First-principles data

formula, symmetry, case, method, calculated widest gap in the density of states around EF [eV], calculated energy separation between the highest filled and lowest empty states [eV], experiment
CaSeO₄, Cmce, "sulfur substitutional on selenium (SSe), site fraction 1/4", DD-r2SCANH, 8.232, 8.232, -
wolframite-type NbScO₄, -, -, DD-RSH-CAM, 6.294, 6.294, "band gap = 4.8 eV (monoclinic wolframite-type, powder, UV-vis diffuse reflectance)"
Ga4Al4P7As, P1, "neutral Al-on-Ga antisite (site 2 of 4), 32-atom cell", N12-SX, 2.312, 2.312, -
Sn₃Ge₃Se₅Te, P1, "neutral tin-on-germanium antisite (SnGe) (next to 6 Se), 36 atoms per supercell", r2SCANh, 0.566, 0.566, -